DFT results

crystal  symmetry  case  lab value  functional  result
NiFe  Pm-3m  -  NiFe (P4/mmm): volume = 11.49 Å³/atom (diffraction)  GGA-PBE  atomic volume 11.6 Å^3/atom
Se3 Th1 Zn1  Cmcm, no. 63  -  -  r²SCAN  CBM effective mass 0.29 m_0
TiTaNbC3  P-3m1  P-3m1 order with 0% unlike pairs  -  SevenNet-0 (machine-learned potential)  ΔH<sub>f</sub> -0.72 eV per atom
CuBiO<sub>2</sub>  P4mm  -  -  vdW-DF-cx  DOS near E<sub>F</sub> (about ±0.2 eV) 0.180 states/eV per atom; Fermi velocity averaged over the Fermi surface 5.384 10⁵ m/s